{"compound": "Cu2InGaSe2S2", "space_group": "Fmm2, orthorhombic", "system": "-0.75% uniaxial deformation along [010]", "method": "HSE06", "theoretical band gap [eV]": 1.13, "observed": "Cu2InGaSe2S2 (alloy, I-42d): band gap = 1.56 eV (nanostructure, 295 K, optical absorption)"}
{"compound": "cubic SnO2", "space_group": "Pa-3, cubic", "system": "-0.5% uniaxial deformation along [111]", "method": "PBEsol", "theoretical band gap [eV]": 0.85, "observed": "unstrained SnO2 (P42/mnm): band gap = 3.6 eV (300 K, optical)"}
{"compound": "TiSi3C4", "space_group": "P3m1, trigonal", "method": "PET-OMat-S (machine-learned potential)", "bulk modulus [GPa]": 188}
{"compound": "AgAsSnS4", "space_group": "Imma, orthorhombic", "method": "PET-OMAD-S (machine-learned potential)", "formation energy [eV/atom]": -0.25}
{"compound": "IrNiCu2", "space_group": "P4mm, tetragonal", "method": "r2SCAN", "formation energy [eV/atom]": 0.09}
{"compound": "Ba3Mg2", "space_group": "P-3m1, trigonal", "method": "PBEsol", "resistivity from phonons at 300 K (in the basal plane) [μΩ cm]": 99.38, "resistivity from phonons at 300 K (along c) [μΩ cm]": 126.9, "electron-phonon coupling constant λ": 0.669, "electrons' mean free path at 300 K [nm]": 2.437}
{"compound": "Mn3Pt", "space_group": "Pm-3m, cubic", "method": "optB88-vdW", "magnetic moment [μB/atom]": 0.38}
{"compound": "Rb2Ga2SiGe", "space_group": "P-6m2", "system": "+3% biaxial strain in the (0001) plane", "method": "B1WC", "theoretical smallest direct gap [eV]": 0.497}
{"compound": "ScTaO4", "space_group": "C2/c", "method": "evGW0@r2SCAN", "theoretical smallest direct gap [eV]": 6.094}
{"compound": "Ba2ZnF6", "space_group": "P-3m1, trigonal", "system": "+0.75% uniaxial deformation along [0001]", "method": "r2SCAN", "mean transverse strain [%]": -0.245}
{"compound": "ScZrMn4", "space_group": "F-43m", "method": "PBEsol", "bulk modulus [GPa]": 194}
{"compound": "Y2HfN2", "space_group": "C2/m, monoclinic", "method": "BEEF-vdW", "volume [Å³/atom]": 16.7}
{"compound": "L12 Pt3Ag", "space_group": "Pm-3m, cubic", "system": "-1% uniaxial deformation along [110]", "method": "MN12-L", "mean Fermi velocity [10⁵ m/s]": 4.476}
{"compound": "VCl2", "space_group": "C2/m, monoclinic", "method": "LDA (VWN)", "largest spin moment on one atom [μB]": 2.405}
{"compound": "Si7C", "space_group": "Pmm2, orthorhombic", "system": "-2.4% uniaxial deformation along [100]", "method": "vdW-DF2", "energy relative to the unstrained cell [meV/atom]": 5.968, "uniaxial stress, positive in tension [GPa]": -4.270}
{"compound": "CaTaIr", "space_group": "P4/nmm", "method": "rev-vdW-DF2", "remark": "doubtful: it includes the strain energy of another functional's geometry", "formation energy [eV/atom]": -0.40}
{"compound": "InBiV2O8", "space_group": "I-4m2", "method": "r2SCAN", "density [g/cm³]": 5.787, "mean distance to the nearest neighbour [Å]": 1.805, "lattice constant a [Å]": 7.066, "lattice constant c [Å]": 6.364, "mean distance from Bi to its 8 nearest neighbours [Å]": 2.409, "mean distance from In to its 8 nearest neighbours [Å]": 2.336}
{"compound": "TiMoNi", "space_group": "I4mm", "method": "PBEsol", "formation energy [eV/atom]": -0.14}
{"compound": "TaTiNb4Si4", "space_group": "P4/m, tetragonal", "system": "(001) in-plane biaxial strain of -0.5%", "method": "r2SCAN", "strain normal to the (001) plane [%]": 0.386}
{"compound": "Ti3BC3", "space_group": "P4/mmm", "system": "on the lattice of Sc3BC3", "method": "HISS", "density of states within about 0.2 eV of the Fermi level [states/eV per atom]": 0.210}
{"compound": "CsHS", "space_group": "I4/m, tetragonal", "method": "SCAN0", "theoretical smallest direct gap [eV]": 5.530}
{"compound": "Rh2Sn3Pb", "space_group": "Fmm2", "system": "at 12 GPa", "method": "r2SCAN+SOC", "density of states within about 0.2 eV of the Fermi level [states/eV per atom]": 0.352}
{"compound": "Tl2PbCl4", "space_group": "C2/m, monoclinic", "method": "AM05", "formation energy [eV/atom]": -1.01}
{"compound": "Sn3S5Se", "space_group": "P31m, trigonal", "system": "(0001) in-plane biaxial strain of -0.75%", "method": "LDA", "theoretical band gap [eV]": 1.13}
{"compound": "GaAl3As4", "space_group": "Pm", "method": "PBEsol", "shear modulus (Hill average) [GPa]": 38.94, "Young's modulus (Hill average) [GPa]": 98.88, "Poisson's ratio (Hill average)": 0.270, "Vickers hardness (empirical estimate) [GPa]": 5.880, "longitudinal speed of sound in a polycrystal [km/s]": 5.496}
{"compound": "Ba4MgTe5", "space_group": "I4/mmm, tetragonal", "method": "rSCAN", "remark": "doubtful: it includes the strain energy of another functional's geometry", "formation energy [eV/atom]": -1.77}
{"compound": "r-BN", "system": "4.5 GPa", "method": "HSE06", "theoretical smallest direct gap [eV]": 6.167, "observed": "BN (hexagonal layered, P63/mmc): smallest direct gap = 6.36 eV (film, 300 K, photocurrent excitation spectroscopy)"}
{"compound": "LiBaBO3", "space_group": "C2/m, monoclinic", "method": "r2SCAN", "remark": "doubtful: two programs disagree under PBEsol", "hole mass (harmonic mean over directions) [m_e]": 3.066}
{"compound": "Mg4Pt3AuAlGa", "space_group": "P1", "method": "PET-OMat-S (machine-learned potential)", "volume [Å³/atom]": 18.1}
{"compound": "LaNiB2", "space_group": "Amm2, orthorhombic", "method": "PET-OMat-S (machine-learned potential)", "volume [Å³/atom]": 15.4}
{"compound": "NbTi3C2", "space_group": "Pm, monoclinic", "method": "PBEsol", "resistivity at 300 K [μΩ cm]": 29.2}
{"compound": "NaAlI4", "space_group": "I-4, tetragonal", "method": "vdW-DF-cx", "volume [Å³/atom]": 42.8, "observed": "NaAlI4 (Pnma): volume = 41.29 Å³/atom (diffraction)"}